Simulation summary

orthorhombic Cr2WMoN4 (#25), (001) biaxial strain, ε_∥ = +1.5%, ε_⊥ = 0 by DFT-PBEsol => mean nearest-neighbor separation 2.072 Å, shortest N–X distance (X in the first shell) 2.054 Å, longest N bond length in the first coordination shell 2.181 Å
chalcopyrite ZnGeAs2, (110) in-plane biaxial strain of -1.5% by HSE06@PBE => calculated smallest direct gap 0.999 eV [observed: unstrained ZnGeAs2 (I-42d): band gap = 1.15 eV]
NiCu2Zn (P4/mmm), at 8 GPa by DFT-PBEsol => D(E) averaged from about 0.2 eV below to about 0.2 eV above E_F 0.274 states/eV per atom, average electron speed at the Fermi level 6.456 10⁵ m/s
BN (P-6m2), +0.8% biaxial strain in the (0001) plane by GFN1-xTB (tight binding) => mean atomic volume 9.4 A^3/atom [observed: unstrained BN (F-43m): volume = 5.91 Å³/atom (diffraction)]
rhombohedral In2GaAlO6 (#146), ε_[0001] = +2%, uniaxial by GW (G₀W₀@PBEsol) => calculated smallest direct gap 3.774 eV
rhombohedral NaAgNb2O6 (#146) by AM05 (remark: doubtful) => harmonic average of the effective mass of holes over crystal directions 2.029 m0
orthorhombic NbSi2C2Sn (#44), at a pressure of 3 GPa by DFT-r2SCAN => mean atomic volume 14.5 A^3/atom
TaWNb (P3m1) by PET-OMat-S (machine-learned potential) => E_form 0.31 eV/atom
MoO3-II (#11), ε_[010] = +0.8%, uniaxial by rVV10 => energy difference ΔE with respect to the unstrained lattice 0.528 meV atom⁻¹, uniaxial stress (+ tensile, − compressive) 1.694 GPa
K2Li3GaO4 (P21/c), +0.8% biaxial strain in the (001) plane by RPBE => calculated bandgap 3.57 eV
orthorhombic Pt2NiAg2Cu7 (#25), (001) in-plane biaxial strain of +2% by AM05 => D(E) averaged from about 0.4 eV below to about 0.4 eV above E_F 0.454 states/eV per atom
NbSe2, isolated sheet, uniaxial strain ε_yy = +1.5%, y in-plane and ⊥ shortest lattice vector by GFN1-xTB (tight binding) (remark: without LO-TO splitting) => maximum zone-center phonon frequency (no LO-TO splitting) 264 1/cm
trigonal LaYO3 (#156) by DFT-PBE => calculated density 6.018 g/cc, length of lattice vector a 3.812 Å, unit-cell parameter c 6.047 Å
tetragonal In2AlSb3 (#119) by DFT (LDA) (remark: doubtful: the gap is so narrow that the bands may be inverted) => average electron effective mass 0.02 m0
tetragonal TiMoAl6 (#123) by DFT-r2SCAN => Fermi-level density of states 0.235 states/eV per atom
orthorhombic ordered Sn1.5Ge1.5N4 (#44) by PET-OMat-S+D3(BJ) (machine-learned potential) => VRH shear modulus G 117.9 GPa, aggregate Young's modulus Y (VRH) 292.1 GPa, ν (Hill average) 0.239, calculated Vickers hardness (empirical relation) 17.80 GPa, isotropic aggregate V_P 7.031 km s⁻¹, isotropic aggregate V_S 4.119 km s⁻¹
tetragonal VFeN2 (#115), ε_[100] = -2%, uniaxial by DFT-PBEsol => D(E) averaged from about 0.2 eV below to about 0.2 eV above E_F 0.789 states/eV per atom, average electron speed at the Fermi level 2.247 10⁵ m/s, degree of spin polarisation around E_F -1.75 %, largest atomic spin magnetic moment 0.263 μ_B, energy difference ΔE with respect to the unstrained lattice 2.212 meV atom⁻¹, uniaxial stress (+ tensile, − compressive) -3.343 GPa
GeTaCSn (Pmm2) by LAK => D(E) averaged from about 0.2 eV below to about 0.2 eV above E_F 0.506 states/eV per atom, average electron speed at the Fermi level 5.144 10⁵ m/s
orthorhombic HfTi2MoSi4 (#47) by DFT-r2SCAN => E_form -0.38 eV/atom
tetragonal NaAuSe (#129) by PET-OMat-S (machine-learned potential) => mean atomic volume 22.0 A^3/atom
hexagonal-diamond Ge (#194) by GFN1-xTB (tight binding) (remark: without LO-TO splitting) => maximum zone-center phonon frequency (no LO-TO splitting) 230 1/cm [observed: highest zone-centre phonon = 299 cm⁻¹ (4-layer polytype, powder, Raman)]
monoclinic Ta3Nb3As2P4 (#8), (001) in-plane biaxial strain of -2% by DFT-PBE => length of lattice vector a 11.78 Å, b 3.296 Å, unit-cell parameter c 10.38 Å, calculated density 9.398 g/cc, mean nearest-neighbor separation 2.530 Å, shortest P–X distance (X in the first shell) 2.499 Å
trigonal GeGa2Sb2S7 (#156) by DFT-HSE06 => calculated smallest direct gap 1.115 eV
SrCaZrMnO6 (Pmmm) by DFT-PBEsol (remark: doubtful) => D(E) averaged from about 0.2 eV below to about 0.2 eV above E_F 0.056 states/eV per atom, degree of spin polarisation around E_F 99.81 %
tetragonal Sr2TiHfO6 (#123) by SevenNet-l3i5 (machine-learned potential) => mean atomic volume 13.2 A^3/atom
trigonal GaAlAsSb (#156), ε_[0001] = -1.6%, uniaxial by DFT-PBE (remark: without LO-TO splitting) => maximum zone-center phonon frequency (no LO-TO splitting) 313 1/cm
tetragonal Cu3Mg2CdSb4 (#111), at a pressure of 4 GPa by DFT-PBE => D(E) averaged from about 0.2 eV below to about 0.2 eV above E_F 0.354 states/eV per atom
rocksalt HfC, ε_[001] = -3%, uniaxial by MACE-MPA-0 (machine-learned potential) => mean atomic volume 12.4 A^3/atom
monoclinic NbTi3O8 (#10) by DFT-PBE => E_form -2.93 eV/atom
monoclinic Ti2PtPdSi4 (#6), ε_[010] = +1%, uniaxial by DFT-PBE => mean atomic volume 15.0 A^3/atom
monoclinic ordered Ga0.5Al0.5Sb (#8) by DFT (LDA) => calculated smallest direct gap 0.399 eV
cubic KSbO3 (#221), at a pressure of 2 GPa by DFT-PBEsol => Debye temperature derived from elastic moduli 657.1 K